Simulation summary

According to HSE06@PBE, FeSi-type RuSi (space group P2₁3) has a calculated energy band gap of 0.53 eV. Experimentally, RuSi (P213) has a band gap of 0.26 eV (electrical transport). At the PBE+D3(BJ) level, ZrMo₂O₈ (space group P3̄m1) shows a frequency of the lowest Γ-point optical mode (negative values denote imaginary frequencies) of 34.13 cm^-1, a ⟨ε_∞⟩ of 4.017, a long-wavelength refractive index n_∞ averaged over polarisation directions of 2.004 and a signed birefringence (n_ε − n_ω) of -0.183. According to PBEsol, MnVBi2 (space group P-3m1) has a net magnetization of 1.35 μB/atom. At the PBEsol level, GeScSbS₄ (space group I4̄m2) shows an average volume per atom of 21.3 Å^3/atom. According to MACE-MPA-0 (machine-learned potential), HgPbSTe (space group R3m) (remark: doubtful: it relaxed to a cell whose proportions differ from the given one's by over 8%) has an average volume per atom of 35.8 Å^3/atom. According to PBE, La2ScAlO6 (space group P4/mmm) (on the lattice of La2FeAlO6) has a calculated energy band gap of 3.17 eV. At the SevenNet-0 (machine-learned potential) level, Ag₂CuSn (space group Pm) shows a bulk modulus K of 83 GPa. At the PBEsol level, Ni₂SiO₄ (space group Fd3̄m) (-1.2% biaxial strain in the (111) plane) shows a unit-cell parameter a of 7.990 Å, a density ρ of 5.457 g/cc, a mean NN distance of 1.767 Å, a distance from silicon to the closest atom in its first coordination shell of 1.661 Å, a longest Si bond length in the first coordination shell of 1.663 Å and a (111) out-of-plane strain of 1.220 %. Measurements on Ni2SiO4 (spinel, Fd-3m) find a = 8.02 Å (high-pressure phase). Measurements on unstrained Ni2SiO4 (spinel, Fd-3m) find a density of 5.35 g/cm³ (298 K, X-ray). At the r2SCAN level, Sc (space group P6/mmm) shows an average volume per atom of 24.6 Å^3/atom. As measured, Sc (P63/mmc) has a volume of 24.97 Å³/atom (diffraction). According to PBEsol, Pd₃AuCu₄ (space group Pmm2) (remark: doubtful: the k-mesh, or the interpolation on it, may be too coarse) has a DOS near E_F (about ±0.2 eV) of 0.413 states/eV per atom. According to PBEsol, Ag2SnSi (space group Pmn21) has an E_f of 0.16 eV per atom. At the GFN1-xTB (tight binding) level, wurtzite GaN (space group P63mc) shows an average volume per atom of 13.0 Å^3/atom. When it is measured, the volume is 11.52 Å³/atom (diffraction). According to r2SCAN, 10H-ZnS (space group P63mc) (-1.5% uniaxial strain along [11-20]) has a hole effective mass m_h* harmonically averaged over directions of 0.486 m0. Experiment gives unstrained ZnS (phase not stated) a hole mass of 0.59 m_e. At the HSE06@PBE level, AgAsO₂ (space group C2) (+1.5% uniaxial strain along [001], other dimensions held) shows a calculated energy band gap of 3.57 eV. At the PBEsol level, ferberite (FeWO₄) (spins alternating (001) planes) (remark: doubtful: it includes the strain energy of another functional's geometry) shows an E − E_FM (reference started ferromagnetic) of 96.77 meV per Fe atom. According to PBEsol+D3(BJ), SiS₂ (space group P2₁/c) (+1.5% biaxial strain in the (100) plane) has a calculated E_g^dir of 3.038 eV.